First-principles data

Task: estimate the r2SCAN+D4 result for KNaH4N2 [Pm] (remark: doubtful: the cell and its end members may not have kept one structure).
Answer: energy of mixing from KH2N and NaH2N in the P21/m structure 26.81 meV/atom

Task: estimate the LDA (VWN) result for LaSn2 [P-3m1, trigonal].
Answer: computed band gap 0.0 eV

Q: What does rSCAN give for rock-salt cesium fluoride (under uniaxial strain of +1.6% in the [001] direction)?
A: The volume is 27 Å³/atom.
In the lab, unstrained CsF (Fm-3m) shows a volume of 27.11 Å³/atom (diffraction).

Q: What does rev-vdW-DF2 give for Lu2HfC2 [Immm, orthorhombic]?
A: The computed band gap is 0.0 eV.